First-principles data

formula & symmetry & case & theory & remark & result & measured \\
\hline
MgBe$_2$H$_6$ & Ibam, #72 & compare: mixture & DFT-PBEsol & - & volume calculated with the PBEsol functional 8.95 Å³/atom; PBEsol formation enthalpy ΔH$_f$ at 0 K -0.085 eV per atom & - \\
MgAgSb (magnesium silver antimonide) & Cmcm, #63 & compare: mixture & DFT-PBEsol & - & volume calculated with the PBEsol functional 22.11 Å³/atom; PBEsol formation enthalpy ΔH$_f$ at 0 K -0.177 eV per atom & MgAgSb (I-4c2): volume = 22.27 Å³/atom (diffraction) \\
LiTi$_3$O$_5$ & Cm, #8 & compare: mixture & DFT-PBEsol & - & volume calculated with the PBEsol functional 9.42 Å³/atom; PBEsol formation enthalpy ΔH$_f$ at 0 K -2.872 eV per atom; maximum local magnetic moment (PBEsol) 0.00 Bohr magnetons & - \\
CeNi$_9$Si$_4$ & I4/mcm, #140 & compare: elements & DFT-PBEsol & - & volume calculated with the PBEsol functional 12.03 Å³/atom; PBEsol formation enthalpy ΔH$_f$ at 0 K -0.636 eV per atom; maximum local magnetic moment (PBEsol) 0.00 Bohr magnetons & volume = 12.59 Å³/atom (diffraction) \\
Pr3Pt3Bi4 & I-43d & compare: mixture & DFT-PBEsol & 4f levels left out & volume calculated with the PBEsol functional 25.43 Å³/atom; PBEsol formation enthalpy ΔH$_f$ at 0 K -0.859 eV per atom & - \\
B-type dysprosia & - & compare: structure & DFT-PBEsol & 4f levels left out & volume calculated with the PBEsol functional 13.46 Å³/atom; PBEsol formation enthalpy ΔH$_f$ at 0 K -3.634 eV per atom & Dy2O3 (Ia-3): volume = 15.01 Å³/atom (diffraction), formation enthalpy = -1863.1 kJ/mol (298 K) \\
Zr2CuSb3 & P-4m2 & compare: mixture & DFT-PBEsol & - & volume calculated with the PBEsol functional 21.39 Å³/atom; PBEsol formation enthalpy ΔH$_f$ at 0 K -0.517 eV per atom & volume = 22.51 Å³/atom (diffraction) \\
Y$_2$BiAs & R$\bar{3}$m, #166 & compare: mixture & DFT-PBEsol & - & volume calculated with the PBEsol functional 26.83 Å³/atom; PBEsol formation enthalpy ΔH$_f$ at 0 K -1.259 eV per atom & - \\
La$_2$SeS$_2$ & P$\bar{3}$m1, #164 & compare: structure & DFT-PBEsol & - & volume calculated with the PBEsol functional 26.89 Å³/atom; PBEsol formation enthalpy ΔH$_f$ at 0 K -2.150 eV per atom & - \\
ordered Ba$_{0.5}$Ca$_{0.5}$Cl$_2$ & C2/c, #15 & compare: mixture & DFT-PBEsol & - & volume calculated with the PBEsol functional 29.30 Å³/atom; PBEsol formation enthalpy ΔH$_f$ at 0 K -2.549 eV per atom & - \\
CsRb$_2$HfF$_7$ & P4/mbm, #127 & compare: mixture & DFT-PBEsol & - & volume calculated with the PBEsol functional 19.40 Å³/atom; PBEsol formation enthalpy ΔH$_f$ at 0 K -3.282 eV per atom & - \\
La$_2$CBr$_2$ & P$\bar{3}$m1, #164 & compare: mixture & DFT-PBEsol & - & volume calculated with the PBEsol functional 28.42 Å³/atom; PBEsol formation enthalpy ΔH$_f$ at 0 K -1.147 eV per atom & - \\
Ra$_2$BaPtPo$_2$ & P$\bar{3}$m1, #164 & compare: mixture & DFT-PBEsol & - & volume calculated with the PBEsol functional 41.37 Å³/atom; PBEsol formation enthalpy ΔH$_f$ at 0 K -1.102 eV per atom & - \\
CsBiHf$_2$O$_6$ & Pmc2$_1$, #26 & compare: mixture & DFT-PBEsol & - & volume calculated with the PBEsol functional 14.60 Å³/atom; PBEsol formation enthalpy ΔH$_f$ at 0 K -2.661 eV per atom & - \\
Ca$_2$Be$_2$ZrN$_4$ & P2$_1$/c, #14 & compare: mixture & DFT-PBEsol & - & volume calculated with the PBEsol functional 11.36 Å³/atom; PBEsol formation enthalpy ΔH$_f$ at 0 K -1.345 eV per atom & - \\
Ta4MoC5 & I4/m & compare: mixture & DFT-PBEsol & - & volume calculated with the PBEsol functional 10.80 Å³/atom; PBEsol formation enthalpy ΔH$_f$ at 0 K -0.524 eV per atom & - \\
V-phase Sc$_2$AlSi$_2$ & - & compare: elements & DFT-PBEsol & - & volume calculated with the PBEsol functional 16.98 Å³/atom; PBEsol formation enthalpy ΔH$_f$ at 0 K -0.775 eV per atom & - \\
RhIr3S6 & R3 & compare: mixture & DFT-PBEsol & - & volume calculated with the PBEsol functional 16.01 Å³/atom; PBEsol formation enthalpy ΔH$_f$ at 0 K -0.495 eV per atom & - \\
Co2TaAl & Fm-3m & compare: mixture & DFT-PBEsol & - & volume calculated with the PBEsol functional 12.76 Å³/atom; PBEsol formation enthalpy ΔH$_f$ at 0 K -0.476 eV per atom; maximum local magnetic moment (PBEsol) 0.99 Bohr magnetons & - \\
ZrCuSi$_2$ & P4/nmm, #129 & compare: mixture & DFT-PBEsol & - & volume calculated with the PBEsol functional 15.12 Å³/atom; PBEsol formation enthalpy ΔH$_f$ at 0 K -0.616 eV per atom & - \\
Cs$_2$Hf$_4$O$_9$ & C2/m, #12 & compare: mixture & DFT-PBEsol & - & volume calculated with the PBEsol functional 14.94 Å³/atom; PBEsol formation enthalpy ΔH$_f$ at 0 K -3.106 eV per atom & - \\
NaW$_2$O$_6$ & P4/mmm, #123 & compare: elements & DFT-PBEsol & - & volume calculated with the PBEsol functional 12.52 Å³/atom; PBEsol formation enthalpy ΔH$_f$ at 0 K -2.234 eV per atom & - \\
Cu$_2$MgO$_4$ & Fd$\bar{3}$m, #227 & compare: mixture & DFT-PBEsol & - & volume calculated with the PBEsol functional 10.25 Å³/atom; PBEsol formation enthalpy ΔH$_f$ at 0 K -1.048 eV per atom; maximum local magnetic moment (PBEsol) 0.93 Bohr magnetons & - \\
LaIrSi$_3$ & I4mm, #107 & compare: mixture & DFT-PBEsol & - & volume calculated with the PBEsol functional 17.77 Å³/atom; PBEsol formation enthalpy ΔH$_f$ at 0 K -0.915 eV per atom & volume = 18.04 Å³/atom (diffraction) \\